formula  symmetry  system  method  remark  result  measured
Se5TaV  Pm  -  GGA-PBE  -  mass per unit volume 4.508 g cm⁻³; mean nearest-neighbour distance 2.351 Å; a 7.187 Å; lattice parameter b 4.031 Å; unit-cell parameter c 7.989 Å; ∠(a, c) of the conventional cell 94.15 °  -
TiNbAl4  F222  -  GGA-PBE  -  mass per unit volume 4.105 g cm⁻³; mean nearest-neighbour distance 2.750 Å; a 5.178 Å; lattice parameter b 8.344 Å; unit-cell parameter c 9.313 Å; Nb-site bond length averaged over the 10 nearest neighbours 2.832 Å  -
Ba2CoSi2O7  P-421m  spins alternating (100) planes  GGA-PBEsol  -  mass per unit volume 4.579 g cm⁻³; mean nearest-neighbour distance 1.831 Å  -
BaCaMn2O6  P4/mmm  -  GGA-PBE  not the ground state  mass per unit volume 5.510 g cm⁻³; mean nearest-neighbour distance 2.085 Å; a 5.484 Å; unit-cell parameter c 3.840 Å; Mn-site bond length averaged over the 6 nearest neighbours 1.934 Å  -
FeO3Tl  R-3c  spins alternating (0001) planes  GGA-PBE  -  mass per unit volume 8.564 g cm⁻³; mean nearest-neighbour distance 2.064 Å  -
LaZn2GaAs  P4/nmm  -  GGA-PBE  -  mass per unit volume 6.700 g cm⁻³; mean nearest-neighbour distance 2.684 Å; a 4.555 Å; unit-cell parameter c 9.897 Å; Ga-site bond length averaged over the 5 nearest neighbours 2.576 Å  -
O2Pb3S2Ti3  C2  -  GGA-PBE  -  mass per unit volume 7.093 g cm⁻³; mean nearest-neighbour distance 2.303 Å; a 9.790 Å; lattice parameter b 7.020 Å; unit-cell parameter c 6.644 Å; ∠(a, c) of the conventional cell 118.0 °  -
GeNbO6Si  P2  -  r2SCAN meta-GGA  -  mass per unit volume 3.122 g cm⁻³; mean nearest-neighbour distance 1.687 Å; a 4.814 Å; lattice parameter b 6.394 Å; unit-cell parameter c 5.494 Å; ∠(a, c) of the conventional cell 114.4 °  -
Rb4S4Sn  P-43m  -  GGA-PBEsol  -  mass per unit volume 3.289 g cm⁻³; mean nearest-neighbour distance 2.816 Å; a 6.674 Å; Rb-site bond length averaged over the 7 nearest neighbours 3.404 Å  -
CGe  R-3m  at 4.5 GPa  PBE+D3(BJ)  -  mass per unit volume 5.087 g cm⁻³; change in cell volume -10.82 %  -
GePb3C4  R3m  -  GGA-PBEsol  -  mass per unit volume 9.376 g cm⁻³; mean nearest-neighbour distance 2.091 Å; a 3.206 Å; unit-cell parameter c 44.31 Å; average distance from the Pb site to its first coordination shell 2.256 Å  -
Hf2O8TiV  P-42m  -  GGA-PBE  -  mass per unit volume 7.678 g cm⁻³; mean nearest-neighbour distance 1.914 Å; a 5.088 Å; unit-cell parameter c 4.878 Å; V-site bond length averaged over the 8 nearest neighbours 2.200 Å  -
Al4InN5  R-3m  -  GGA-PBEsol  -  mass per unit volume 5.326 g cm⁻³; mean nearest-neighbour distance 2.067 Å; a 2.946 Å; unit-cell parameter c 36.44 Å; Al-site bond length averaged over the 6 nearest neighbours 2.053 Å  -
NiPt  R-3m  spins alternating (11-20) planes  GGA-PBEsol  -  mass per unit volume 16.26 g cm⁻³; mean nearest-neighbour distance 2.490 Å  -
S3SeSn4  Imm2  -  rev-vdW-DF2  -  mass per unit volume 5.445 g cm⁻³; mean nearest-neighbour distance 2.638 Å; a 4.133 Å; lattice parameter b 8.289 Å; unit-cell parameter c 11.57 Å; Sn-site bond length averaged over the 5 nearest neighbours 2.878 Å  -
KO6ScZr2  P4/mmm  -  GGA-PBE  -  mass per unit volume 4.368 g cm⁻³; mean nearest-neighbour distance 2.200 Å; a 4.084 Å; unit-cell parameter c 8.262 Å; Zr-site bond length averaged over the 6 nearest neighbours 2.071 Å  -
SbCl3  P63  -  GGA-PBEsol  -  mass per unit volume 3.202 g cm⁻³; mean nearest-neighbour distance 2.409 Å; unit-cell parameter c 5.637 Å; Cl-site bond length averaged over the 2 nearest neighbours 2.774 Å  SbCl3 (orthorhombic, Pnma): density 3.14 g/cm³ (298 K)
L12 Pd3Sn  Pm-3m  -  GGA-PBEsol  -  mass per unit volume 11.59 g cm⁻³; mean nearest-neighbour distance 2.810 Å; a 3.974 Å; Pd-site bond length averaged over the 12 nearest neighbours 2.810 Å  a = 3.968 Å (297 K, X-ray diffraction)
HfN2Ti  P4/nmm  -  GGA-PBE  -  mass per unit volume 9.748 g cm⁻³; mean nearest-neighbour distance 2.119 Å; a 3.132 Å; unit-cell parameter c 8.835 Å; Ti-site bond length averaged over the 6 nearest neighbours 2.201 Å  -
O4WZr  P4/mmm  -  GGA-PBEsol  -  mass per unit volume 9.126 g cm⁻³; mean nearest-neighbour distance 2.134 Å; a 3.552 Å; unit-cell parameter c 4.891 Å; W-site bond length averaged over the 8 nearest neighbours 2.123 Å  -
I6PbZn2  R3m  -  PBE+D3(BJ)  -  mass per unit volume 5.915 g cm⁻³; mean nearest-neighbour distance 2.981 Å; a 4.148 Å; unit-cell parameter c 62.14 Å; Zn-site bond length averaged over the 6 nearest neighbours 2.875 Å  -
B1 INa  -  -  GGA-PBE  -  mass per unit volume 3.587 g cm⁻³; mean nearest-neighbour distance 3.261 Å; a 6.523 Å; I-site bond length averaged over the 6 nearest neighbours 3.261 Å  density 3.67 g/cm³ (nominal density), a = 6.47 Å
CdHfIn2O6  P-6m2  -  r2SCAN meta-GGA  -  mass per unit volume 7.413 g cm⁻³; mean nearest-neighbour distance 2.071 Å; a 3.538 Å; unit-cell parameter c 12.74 Å; Hf-site bond length averaged over the 5 nearest neighbours 2.028 Å  -
MoSnS2Se2  P3m1  -  rev-vdW-DF2  -  mass per unit volume 5.544 g cm⁻³; mean nearest-neighbour distance 2.569 Å; a 3.527 Å; unit-cell parameter c 12.14 Å; Mo-site bond length averaged over the 6 nearest neighbours 2.585 Å  -
Al4P3Sb  P-43m  +2% uniaxial strain along [001]  GGA-PBEsol  -  mass per unit volume 2.961 g cm⁻³; mean nearest-neighbour distance 2.430 Å; smallest first-neighbour distance of antimony 2.578 Å; distance from Sb to its farthest first-shell neighbor 2.578 Å; mean transverse normal strain -0.654 %  -
Pb2HfSnO6  P4/mmm  -  GGA-PBEsol  -  mass per unit volume 9.754 g cm⁻³; mean nearest-neighbour distance 2.206 Å; a 4.110 Å; unit-cell parameter c 8.141 Å; Hf-site bond length averaged over the 6 nearest neighbours 2.056 Å  -
Li2GeO3  Cmc21  -  GGA-PBEsol  -  mass per unit volume 3.506 g cm⁻³; mean nearest-neighbour distance 1.809 Å; a 9.616 Å; lattice parameter b 5.464 Å; unit-cell parameter c 4.851 Å; Li-site bond length averaged over the 5 nearest neighbours 2.172 Å  density 3.53 g/cm³ (orthorhombic), a = 9.634, b = 5.481, c = 4.843 Å (diffraction, on the paper's own axes)
CuH2KO2  C2  -  PBE+D3(BJ)  -  mass per unit volume 2.677 g cm⁻³; mean nearest-neighbour distance 1.399 Å; a 7.302 Å; unit-cell parameter c 3.966 Å; ∠(a, c) of the conventional cell 107.1 °; Cu-site bond length averaged over the 2 nearest neighbours 1.828 Å  -
GeLuNbO8Si  I-4m2  -  DFT-LDA  -  mass per unit volume 6.279 g cm⁻³; mean nearest-neighbour distance 1.747 Å; a 6.608 Å; unit-cell parameter c 6.014 Å; Lu-site bond length averaged over the 8 nearest neighbours 2.239 Å  -
MnTe  Fm-3m  -  GGA-PBEsol  not the ground state  mass per unit volume 6.936 g cm⁻³; mean nearest-neighbour distance 2.796 Å; a 5.591 Å; Te-site bond length averaged over the 6 nearest neighbours 2.796 Å  MnTe (hexagonal, P63/mmc): density 6 g/cm³ (298 K)
Cd4O5Zn  I4/mmm  -  GGA-PBE  -  mass per unit volume 7.637 g cm⁻³; mean nearest-neighbour distance 2.255 Å; a 3.334 Å; unit-cell parameter c 23.27 Å; Cd-site bond length averaged over the 6 nearest neighbours 2.364 Å  -
GeAs2S2Te2  I-4m2  -  r2SCAN meta-GGA  -  mass per unit volume 5.235 g cm⁻³; mean nearest-neighbour distance 2.686 Å; a 5.481 Å; unit-cell parameter c 11.44 Å; As-site bond length averaged over the 6 nearest neighbours 2.735 Å  -